Computed values

B₆NbSc₂ in P6/mmm, strained +3.6% in shear between [112̄0] and [11̄00] by HSE06 -> calculated energy gap 0.0 eV
C20H16Br2 in P-1 by DSH -> calculated energy gap 5.6 eV
Au₂GeLaSb in P4/nmm by SCAN -> calculated energy gap 0.0 eV
In3Al2N2P3 in R3m, -3% biaxial strain in the (0001) plane by TPSSh -> calculated energy gap 0.4 eV
AlCu₂GaSe₄ in Aem2 by LC-ωPBE -> calculated energy gap 5.5 eV; vs expt.: CuAl0.5Ga0.5Se2 (alloy): band gap = 2.21 eV (single crystal, 10 K, from A exciton series, wavelength-modulated reflectivity)
Ga2O3 in Pbca by GW (G0W0@PBE) -> calculated energy gap 4.3 eV; vs expt.: Ga2O3 (phase not stated): band gap = 4.6 eV (probably optical gap)
AlKTe₂ in P4₂/m, +3% isotropic strain within the (001) plane by GW (G0W0@r2SCAN) -> calculated energy gap 3.9 eV
α-N in Pa-3, at 4 GPa by DD-PBE0 -> calculated energy gap 12.7 eV; vs expt.: N2 (Pa-3): optical gap = 8.5 eV (film, 6 K, VUV absorption)